DFT results

Q: What does DD-RSH-CAM give for NaGaGeO4 in I-4?
A: The calculated max. energy gap near E_F is 7.807 eV and the calculated electronic gap between occupied and empty levels is 7.807 eV.

Q: What does DFT-PBEsol give for La2YLu3O9 in #156?
A: The calculated max. energy gap near E_F is 3.798 eV and the calculated electronic gap between occupied and empty levels is 3.798 eV.

Task: estimate the DFT (r2SCAN) result for gallium substituting for boron (GaB) in h-BN in #194 (5.56% Ga).
Answer: calculated max. energy gap near E_F 4.074 eV and calculated electronic gap between occupied and empty levels 4.074 eV
When undoped BN (hexagonal layered, P63/mmc) is measured, the band gap is 6.08 eV (two-photon excitation spectroscopy).

Task: estimate the hybrid DFT (HSE06) result for K2AgCoH6 in P-3m1.
Answer: calculated max. energy gap near E_F 3.375 eV and calculated electronic gap between occupied and empty levels 3.375 eV